{"compound": "Mn2Fe5GaN8 (manganese iron gallium nitride)", "space_group": "I4/mmm, tetragonal", "method": "DFT (r2SCAN)", "magnetic moment [μB/atom]": 0.19}
{"compound": "calcium titanium oxide", "space_group": "R3c, rhombohedral", "method": "DFT (r2SCAN)", "density [g/cm³]": 3.98, "energy above competing phases [meV/atom]": 10, "cohesive energy [eV/atom]": 6.50, "lab value": "CaTiO3 (perovskite, Pnma): density = 4.03 g/cm³ (293 K)"}
{"compound": "GaMoSbSe5", "space_group": "P1, triclinic", "method": "r²SCAN+rVV10", "formation energy [eV/atom]": -0.54}
{"compound": "Ru2P2Se", "space_group": "Pnma", "method": "r²SCAN+rVV10", "density [g/cm³]": 7.44, "energy above competing phases [meV/atom]": 151, "cohesive energy [eV/atom]": 5.17, "states at Fermi level [per eV per atom]": 0.17}
{"compound": "Ti-Mn-Co compound Ti2Mn3Co", "space_group": "R-3m, rhombohedral", "method": "DFT (r2SCAN)", "density [g/cm³]": 6.25, "cohesive energy [eV/atom]": 4.15, "states at Fermi level [per eV per atom]": 0.718}
{"compound": "AgNi2N4F5", "space_group": "I4/mmm, tetragonal", "method": "hybrid DFT (HSE06)", "calculated band gap [eV]": 3.94}
{"compound": "distrontium cuprate", "space_group": "Immm, orthorhombic", "method": "r²SCAN+U", "density [g/cm³]": 5.47, "energy above competing phases [meV/atom]": -30}
{"compound": "Sb2Se3", "space_group": "P-1", "system": "no spin", "method": "r²SCAN+rVV10", "volume [Å³/atom]": 31.4, "lab value": "Sb2Se3 (Pnma): volume = 26.92 Å³/atom (diffraction)"}